Computed values

GFN1-xTB (tight binding) gives C2 Ge1 Si1 in P3m1 a V/N of 11.8 Å3/atom.
SevenNet-0 (machine-learned potential) predicts that Mn1 O6 Sn1 Ti2 in R3 (+1.5% biaxial strain in the (0001) plane) has a V/N of 12.4 Å3/atom.
PBE gives Ti6Co3Al7 in Pmm2 (at 10 GPa) a V/N of 13.8 Å3/atom.
PBE predicts that Al1 As1 In1 P1 in Pmm2 (-1% uniaxial strain along [100]) has a V/N of 24.7 Å3/atom.
LDA predicts that Fe1 Mn1 Ni6 in P4/mmm (+2% uniaxial strain along [001]) has a V/N of 10.4 Å3/atom.
PBE gives alpha-cobalt a V/N of 10.8 Å3/atom. Experimentally, it has a volume of 11.08 Å³/atom (diffraction).
PET-MAD-S 1.6 (machine-learned potential) predicts that GaVO4 (gallium vanadate) in Cmmm has a V/N of 9.8 Å3/atom.
PBEsol gives Bi2 O6 Pb1 Zn1 in R3 a V/N of 14.1 Å3/atom.
rev-vdW-DF2 gives C1 Si1 Sn1 V1 in R3m a V/N of 15.6 Å3/atom.
MACE-MPA-0 (machine-learned potential) gives Al2 As1 Ga2 N2 P1 in P2 (+1.5% biaxial strain in the (001) plane) (remark: doubtful: it relaxed to a cell whose proportions differ from the given one's by over 8%) a V/N of 16.0 Å3/atom.
PET-OMat-S (machine-learned potential) gives Sr3Zr2NbO9 in P-3m1 (+2.25% uniaxial strain along [11-20]) a V/N of 14.4 Å3/atom.
MACE-MPA-0 (machine-learned potential) gives Ba3 Se1 Te2 in P-6m2 a V/N of 42.0 Å3/atom.